{"formula": "lithium molybdenum selenide (LiMo3Se3)", "sg": "P6_3/m", "xc": "r2SCAN", "atomic volume [Å3/atom]": 22.3}
{"formula": "LiCu2B", "sg": "Cmcm", "xc": "r2SCAN+rVV10", "atomic volume [Å3/atom]": 10.1}
{"formula": "ZnP2", "sg": "I4122", "xc": "r2SCAN+rVV10", "atomic volume [Å3/atom]": 18.3, "measured": "ZnP2 (P41212): volume 19.99 Å³/atom (diffraction)"}
{"formula": "LiBiS2", "sg": "P4/nmm", "xc": "r2SCAN+rVV10", "atomic volume [Å3/atom]": 22.7}
{"formula": "β-Ni3Sb", "sg": "Fm-3m", "xc": "r2SCAN", "atomic volume [Å3/atom]": 12.6, "measured": "Ni3Sb (Pmmn): volume 13.02 Å³/atom (diffraction)"}
{"formula": "Ca2MgTeO6", "sg": "R-3", "xc": "r2SCAN", "atomic volume [Å3/atom]": 11.7}
{"formula": "CaBiI", "sg": "P4/nmm", "xc": "r2SCAN+rVV10", "atomic volume [Å3/atom]": 32.3}
{"formula": "Li3Ge2", "sg": "P4/mbm", "xc": "PBEsol", "atomic volume [Å3/atom]": 16.4}
{"formula": "scandium nickel borocarbide (ScNi2B2C)", "sg": "I4/mmm", "xc": "r2SCAN", "atomic volume [Å3/atom]": 10.0}
{"formula": "theophrastite (nickel(II) hydroxide)", "xc": "r2SCAN", "atomic volume [Å3/atom]": 7.7, "measured": "volume 7.80 Å³/atom (293 K, diffraction)"}
{"formula": "Sr7Tl6Br2", "sg": "I4/mmm", "xc": "r2SCAN", "atomic volume [Å3/atom]": 33.0}
{"formula": "LiCuP", "sg": "P4/nmm", "xc": "PBEsol", "atomic volume [Å3/atom]": 13.6}
{"formula": "GeTaS2", "sg": "P6_3/mmc", "xc": "optB86b-vdW", "atomic volume [Å3/atom]": 19.4}
{"formula": "ScRhO3", "sg": "R-3", "xc": "r2SCAN+rVV10", "atomic volume [Å3/atom]": 11.1}
{"formula": "Li2Ba3CuAs3", "sg": "P-6m2", "xc": "r2SCAN+rVV10", "atomic volume [Å3/atom]": 26.0}
{"formula": "Ni3GeSb", "sg": "P-6m2", "xc": "r2SCAN", "atomic volume [Å3/atom]": 13.9}
{"formula": "strontium chlorite (Sr(ClO2)2)", "sg": "Cm", "xc": "r2SCAN", "atomic volume [Å3/atom]": 16.3, "measured": "Sr(ClO2)2 (Ccce): volume 16.28 Å³/atom (293 K, diffraction)"}
{"formula": "Nd3TiAs5", "sg": "P6_3/mcm", "xc": "r2SCAN+rVV10", "atomic volume [Å3/atom]": 22.1}
{"formula": "MgRh6BeP3", "sg": "P-6m2", "xc": "r2SCAN", "atomic volume [Å3/atom]": 13.3}
{"formula": "Y5In3", "sg": "P6_3/mcm", "xc": "r2SCAN", "atomic volume [Å3/atom]": 29.4}
{"formula": "NaHoIn6", "sg": "P4/mmm", "xc": "r2SCAN", "atomic volume [Å3/atom]": 24.5}
{"formula": "indium borate (InBO3)", "sg": "Pnnm", "xc": "r2SCAN", "atomic volume [Å3/atom]": 11.3, "measured": "InBO3 (R-3c): volume 10.36 Å³/atom (296 K, diffraction)"}
{"formula": "KTaOCl4", "sg": "C2/m", "xc": "r2SCAN", "atomic volume [Å3/atom]": 24.7}
{"formula": "CsZnPSe4", "sg": "I222", "xc": "r2SCAN+rVV10", "atomic volume [Å3/atom]": 32.6}
{"formula": "In3Ga2Cl7", "sg": "R3", "xc": "optB86b-vdW", "atomic volume [Å3/atom]": 30.6}
{"formula": "bismuth cobaltite (BiCoO3)", "sg": "Cc", "xc": "r2SCAN+U", "atomic volume [Å3/atom]": 12.2}
{"formula": "ordered SrHgSe0.5S1.5", "sg": "Pm", "xc": "HSE06", "atomic volume [Å3/atom]": 35.4}
{"formula": "CsBiSe2", "sg": "C2/c", "xc": "PBE", "atomic volume [Å3/atom]": 44.3}
{"formula": "tetragonal bismuth chloride oxide", "xc": "r2SCAN", "atomic volume [Å3/atom]": 19.2, "measured": "volume 18.49 Å³/atom (293 K, diffraction)"}
{"formula": "Ce2AsON", "sg": "I-4m2", "xc": "r2SCAN", "atomic volume [Å3/atom]": 18.4}
{"formula": "CaMgPH", "sg": "P3m1", "xc": "r2SCAN", "atomic volume [Å3/atom]": 18.9}
{"formula": "KAgF4", "sg": "I4/mcm", "xc": "r2SCAN+rVV10", "atomic volume [Å3/atom]": 15.9, "measured": "volume 16.46 Å³/atom (diffraction)"}